DFT results

According to DFT (r2SCAN), the (212) face of Zr₃Hf₄BiO₁₆ (P1, No. 1) has a surface energy of 1.20 J/m².
According to DFT (r2SCAN), UBC (Cmcm, No. 63) has a largest atomic moment of 1.00 μB, a magnetisation of 0.00 T and a size of the spin polarisation at Fermi level of 0.00 %.
At the DFT (r2SCAN) level, BiNaS₂ (Ccc2, No. 37) shows a shear modulus of 26 GPa and a Young's modulus of 63 GPa.
At the hybrid DFT (HSE06) level, Ge₂As₂S₅ (P3̄m1, No. 164) shows a theoretical least direct gap of 0.89 eV.
At the DFT (r2SCAN) level, the (001) face of Zr₂LaN₄ (Pnma, No. 62) shows a surface energy of 1.05 J/m².
According to DFT (r2SCAN), L21 Zn₂AuAg has a bulk modulus of 124 GPa.
At the DFT (r2SCAN) level, NiZnCuTeO₆ (Ibca, No. 73) shows a volume of 10.9 Å³ per atom.
As measured, NiI2 (R-3m) has an ordered moment of 1.6 μB (for Ni, 4.2 K, neutron diffraction). According to DFT (r2SCAN), CdCl2-type NiI₂ has a largest atomic moment of 1.42 μB, a magnetisation of 0.00 T and a lead of parallel spins over the best other order of -5 meV per magnetic atom.
According to DFT (r2SCAN), the (101̄0) face of AlAgY₂O₅ (P6̄m2, No. 187) (remark: may be polar) has a surface energy of 1.05 J/m².
At the DFT (r2SCAN) level, WAgO₃ (Pm3̄m, No. 221) shows a net magnetic moment of 0.00 μB per atom.
According to r2SCAN+rVV10, KLaIn2Pb2 (I4/mmm) has a shear modulus of 19 GPa and a Young's modulus of 50 GPa.
At the r2SCAN+rVV10 level, Sr16Ge3As2Te7 (P1) shows a volume of 33.3 Å³ per atom.
According to DFT (r2SCAN), MoHf₂Ba₄O₁₀ (I4/mmm, No. 139) (nonmagnetic calculation) has a formation energy of -3.25 eV per atom.
At the r2SCAN+rVV10 level, In₆Pd₄IrLi₅ (F4̄3m, No. 216) shows a net magnetic moment of 0.00 μB per atom.
According to hybrid DFT (HSE06), Be₄Zn₂SeS₅ (Cm, No. 8) (carriers: electrons) has a least vertical distance from the electrons' band to the next, near its edge, in HSE06, up to 5 eV of 1.18 eV.
According to r2SCAN+rVV10, PbCdI4 (Pnma) has a net magnetic moment of 0.00 μB per atom.